Calculated properties

When BaAg4S3 (barium silver sulfide) (Cmcm, orthorhombic) (element: Ag, temperature: 600, vacancies: 0) is calculated with PET-MAD corrected by r2SCAN+rVV10, by classical dynamics, the log tracer diffusion coefficient of Ag (or its upper limit) at 600 K in the perfect crystal is -5.59 log₁₀ of cm²/s, the log10 of Ag's ionic conductivity (or its upper limit) at 600 K in the perfect crystal, in dynamics under a potential corrected by DFT is -0.26 S/cm and the activation energy of Ag's diffusion in the perfect crystal, in dynamics under a potential corrected by DFT is 0.23 eV.
We ran PBE phonon scattering with HSE06-matched bands in an energy-diffusion equation on a 0.5-micrometre layer of AlGa2InAs4 containing 1 × 10¹⁵ dopant atoms per cubic centimetre and found that its electrons' drift velocity at breakdown is 0.458 10⁷ cm/s.
We ran GGA-PBEsol on Na3SmBr6 (sodium samarium bromide) (R-3, rhombohedral) and found that its energy to lift an f electron into the empty bands, in the Hubbard-I limit is 7.5 eV.
When a thallium monoselenide(100) slab (Fm-3m, cubic) is calculated with GGA-PBE, the surface energy is 0.15 J/m².
When cubic perovskite RbHgF3 is calculated with r²SCAN, the volume is 18.7 Å³ per atom. Experiment gives it a volume of 17.86 Å³/atom (diffraction).
We ran r2SCAN+rVV10 on Rb2CuHS2 (P2_1/m, monoclinic) and found that its volume is 27.4 Å³ per atom.
When MgGeS3 (Cc, monoclinic) is calculated with r²SCAN, the volume is 22.4 Å³ per atom.
We ran TASK on alpha-PbO2-type magnesium difluoride and found that its theoretical excess of the least direct gap over the band gap in TASK is 0.00 eV.
We ran r²SCAN on K4OBr2 (I4/mmm) and found that its volume is 31.2 Å³ per atom. When K4OBr2 (I4/mmm) is measured, the volume is 31.25 Å³/atom (diffraction).
We ran r²SCAN on RbAu4Sn5 intermetallic (P-6m2, hexagonal) and found that its energy above competing phases is 40 meV/atom and its states at Fermi level is 0.32 per eV per atom.
We ran GGA-PBE on Hg3CdTe4 (mercury cadmium telluride) (P-43m, cubic) and found that its density is 6.94 g/cm³, its cohesive energy is 1.61 eV/atom and its states at Fermi level is 0.01 per eV per atom.
We ran r²SCAN on LaLuCu2 intermetallic (Fm-3m, cubic) and found that its formation energy is -0.15 eV per atom.
We ran HSE on MgIn2S4 (Fd-3m) and found that its theoretical least direct gap is 2.75 eV.
We ran r2SCAN+rVV10 on a (0001) slab of MgAl2Se4 (magnesium aluminum selenide) (R-3m, rhombohedral) and found that its surface energy is 0.13 J/m².
We ran learned potential, on a structure that it relaxed and DFT didn't on the (112) surface of Sc3NiC4 (Immm) and found that its adsorption energy of N by a learned potential, on a structure that it relaxed and DFT didn't is -0.59 eV.
We ran GGA-PBE on the high-k/metal gate stack of TiN, 2.1 nm HfO2 and 0.5 nm interfacial SiO2 whose cap plane contains 1 Ta, oxygen plane 3 N and contact plane 4 Hf and found that its work of separation is 6.82 J/m².